DFT results

With DFT-PBE, we obtain for trigonal Zr<sub>3</sub>Si<sub>7</sub>C<sub>7</sub>N<sub>3</sub> (space group P3m1, trigonal) a volume per atom of 11.3 Å^3/atom.

With r²SCAN+rVV10, we obtain for orthorhombic LiBaBi (space group Pnma, orthorhombic) a volume per atom of 32.0 Å^3/atom.

With DFT (r2SCAN), we obtain for orthorhombic K<sub>2</sub>CeS<sub>3</sub> (space group Cmmm, orthorhombic) a volume per atom of 29.9 Å^3/atom.

Calculations on orthorhombic Cs<sub>10</sub>Ni<sub>2</sub>O<sub>4</sub>Te<sub>3</sub> (space group Pmmm, orthorhombic) with DFT-PBE yield a volume per atom of 39.7 Å^3/atom.

With DFT (r2SCAN), we obtain for orthorhombic Sr<sub>5</sub>Cr<sub>4</sub>O<sub>9</sub> (space group Cmmm, orthorhombic) a volume per atom of 14.4 Å^3/atom.

Calculations on low kalsilite (KAlSiO<sub>4</sub>) with hybrid DFT (HSE06) yield a volume per atom of 14.6 Å^3/atom. In experiments on KAlSiO4 (P63), the volume is 14.32 Å³/atom (diffraction).

With r²SCAN+rVV10, we obtain for monoclinic Nb<sub>9</sub>O<sub>18</sub>I<sub>10</sub> (space group C2/m, monoclinic) a volume per atom of 22.5 Å^3/atom.

With r²SCAN+rVV10, we obtain for monoclinic PbLu<sub>2</sub>Se<sub>4</sub> (space group P2/m, monoclinic) a volume per atom of 28.4 Å^3/atom.

With r²SCAN+rVV10, we obtain for orthorhombic Rb<sub>2</sub>Pt<sub>3</sub>S<sub>4</sub> (space group Fmmm, orthorhombic) a volume per atom of 24.4 Å^3/atom. In experiments on Rb2Pt3S4 (Fmmm), the volume is 25.59 Å³/atom (diffraction).

Calculations on Hf2TiB4 (space group Immm) with DFT (r2SCAN) yield a volume per atom of 11.1 Å^3/atom.

Calculations on orthorhombic V<sub>3</sub>WB<sub>4</sub> (space group Pmm2, orthorhombic) with DFT-PBE yield a volume per atom of 9.4 Å^3/atom.

Calculations on orthorhombic PbO (space group Cmcm, orthorhombic) with DFT (r2SCAN) yield a volume per atom of 24.8 Å^3/atom. In the lab, PbO (P4/nmm) shows a volume of 19.88 Å³/atom (300 K, diffraction).

Calculations on BaAl2O(BO3)2 (space group C2) with DFT (r2SCAN) yield a volume per atom of 14.5 Å^3/atom.

With DFT (r2SCAN), we obtain for ScZrAsTe (space group P63mc) a volume per atom of 22.6 Å^3/atom.

Calculations on hexagonal Ba<sub>3</sub>HfTi<sub>2</sub>O<sub>9</sub> (space group P6<sub>3</sub>/mmc, hexagonal) with DFT (r2SCAN) yield a volume per atom of 13.9 Å^3/atom.

Calculations on Th3P4-type Ce<sub>3</sub>S<sub>4</sub> with DFT-PBE yield a volume per atom of 22.4 Å^3/atom.